Calculated properties

Compound & Space group & Case & Method & Remark & Result & observed \\
\hline
In5AlP5Sb & P3m1 & - & r2SCAN50 & - & calculated maximum gap around the Fermi energy 2.357 eV; calculated E_LUMO − E_HOMO 2.357 eV & - \\
In3Ga2AlAs6 & Pmm2 & neutral Al-on-Ga antisite defect, calculated in a cell of 24 atoms & HSE06 & - & calculated maximum gap around the Fermi energy 1.080 eV; calculated E_LUMO − E_HOMO 1.080 eV & - \\
As2SSe2 & C2/m & substitutional Cd impurity at the As site (6-fold site), on 1 of 12 sublattice sites & PBEsol+D3(BJ) & - & calculated maximum gap around the Fermi energy 0.685 eV; calculated E_LUMO − E_HOMO 0.000 eV & undoped As2SSe2 (amorphous): optical gap = 1.62 eV (298 K, photon energy where absorption coefficient is about 8 cm-1, optical transmission) \\
ordered In0.75Al0.25Sb & P3m1 & - & r2SCAN & - & calculated maximum gap around the Fermi energy 0.417 eV; calculated E_LUMO − E_HOMO 0.417 eV & - \\
15R-SiC & R3m & substitutional Ru impurity at the Si site (site 2 of 5), on 1 of 20 sublattice sites & HSE06 & - & calculated maximum gap around the Fermi energy 1.617 eV; calculated E_LUMO − E_HOMO 1.617 eV & undoped SiC (15R, R3m): band gap = 3.0 eV (indirect) \\
Ga2Al2NP3 & P3m1 & - & HISS & - & calculated maximum gap around the Fermi energy 1.427 eV; calculated E_LUMO − E_HOMO 1.427 eV & - \\
ZrGeO4 & I41/a & substitutional Se impurity at the Ge site, on 1 of 4 sublattice sites & GW (G₀W₀@r2SCAN) & - & calculated maximum gap around the Fermi energy 4.358 eV; calculated E_LUMO − E_HOMO 4.358 eV & - \\
perovskite KTaO3 & - & substitutional Cl impurity at the O site, on 1 of 24 sublattice sites & HSE06 & - & calculated maximum gap around the Fermi energy 3.456 eV; calculated E_LUMO − E_HOMO 0.000 eV & undoped KTaO3 (perovskite, Pm-3m): band gap = 3.5 eV (approximate) \\
TaRuFeAl & F-43m & substitutional Os impurity at the Fe site, on 1 of 8 sublattice sites & DD-r2SCANH & - & calculated maximum gap around the Fermi energy 0.639 eV; calculated E_LUMO − E_HOMO 0.639 eV & - \\
Mg3Pb4S3Se4 & Cm & substitutional Cl impurity at the Se site (site 4 of 4), on 1 of 12 sublattice sites & HSE06 & - & calculated maximum gap around the Fermi energy 0.511 eV; calculated E_LUMO − E_HOMO 0.000 eV & - \\
BaSbGaS4 & P21/m & substitutional Zn impurity at the Ga site, on 1 of 4 sublattice sites & PBEsol & - & calculated maximum gap around the Fermi energy 1.725 eV; calculated E_LUMO − E_HOMO 0.000 eV & - \\
Sn4GeTe5 & I4 & Au substituting for Ge, 1 in 4 & HSE06 & doubtful & calculated maximum gap around the Fermi energy 0.598 eV; calculated E_LUMO − E_HOMO 0.000 eV & - \\
Mg2CdZnS4 & P3m1 & - & DSH & - & calculated maximum gap around the Fermi energy 3.611 eV; calculated E_LUMO − E_HOMO 3.611 eV & - \\
ordered Ba0.75Ca0.25F2 & I4/mmm & neutral Ca-on-Ba antisite defect (site 1 of 2), calculated in a cell of 24 atoms & PBEsol+D3 & - & calculated maximum gap around the Fermi energy 6.219 eV; calculated E_LUMO − E_HOMO 6.219 eV & - \\
Bi2Si3O8Br & P1 & mid pair & r2SCAN+rVV10 & - & calculated maximum gap around the Fermi energy 2.823 eV; calculated E_LUMO − E_HOMO 1.261 eV & - \\
Mg2TiO4 & P4122 & Sc substituting for Ti, 1 in 4 & M06-2X & - & calculated maximum gap around the Fermi energy 5.051 eV; calculated E_LUMO − E_HOMO 0.000 eV; net spin magnetic moment per cell 1 Bohr magnetons; largest single-site spin moment (m_max) 0.335 Bohr magnetons & - \\
Zr2Sn3S10 & P-3m1 & Bi substituting for Sn (site 2 of 2), 1 in 9 & HSE06+D3(BJ) & - & calculated maximum gap around the Fermi energy 0.690 eV; calculated E_LUMO − E_HOMO 0.000 eV & - \\
δ-GaSe & P63mc & Te substituting for Se (site 3 of 4), 1 in 24 & DD-r2SCANH & - & calculated maximum gap around the Fermi energy 2.140 eV; calculated E_LUMO − E_HOMO 2.140 eV & GaSe (P63mc): band gap = 2.3 eV (film, 3 layers, 77 K, scanning tunnelling spectroscopy) \\
Ag2Al2Se3Te & C2 & - & B1WC & - & calculated maximum gap around the Fermi energy 2.089 eV; calculated E_LUMO − E_HOMO 2.089 eV & - \\
Zn6S5Se & C222 & neutral S vacancy (site 1 of 3), 24-atom cell & r2SCAN & - & calculated maximum gap around the Fermi energy 2.097 eV; calculated E_LUMO − E_HOMO 2.097 eV & - \\
MgMo3S4 & P-1 & substitutional Se impurity at the S site (site 3 of 4), on 1 of 16 sublattice sites & TASK & - & calculated maximum gap around the Fermi energy 1.510 eV; calculated E_LUMO − E_HOMO 1.510 eV & - \\
perovskite CsCaH3 & - & neutral vacant H site, calculated in a cell of 40 atoms & PBEsol & - & calculated maximum gap around the Fermi energy 2.371 eV; calculated E_LUMO − E_HOMO 0.227 eV & - \\
In6P3AsSb2 & Pm & - & HSE06 & - & calculated maximum gap around the Fermi energy 0.342 eV; calculated E_LUMO − E_HOMO 0.342 eV & - \\
ordered ZnSe0.125Te0.875 & Cm & - & PBEsol & - & calculated maximum gap around the Fermi energy 0.996 eV; calculated E_LUMO − E_HOMO 0.996 eV & - \\